Computed values

Calculations on zirconium germanate (I4₁/a, #88) ((100) biaxial strain, ε = -1.6%) with DFT (LDA) yield an atomic volume of 10.1 Å^3/atom. In experiments on unstrained ZrGeO4 (I41/a), the volume is 10.41 Å³/atom (diffraction).